First-principles data

Compound; Space group; Method; Result; measured
δ-tungsten mononitride; P-6m2; r2SCAN-L; average volume per atom 10.4 Å³/atom; volume = 10.23 Å³/atom (diffraction)
YSc2O4; Cmcm; HSEsol; average DOS within approximately ±0.4 eV of the Fermi level 0.123 states/eV per atom; -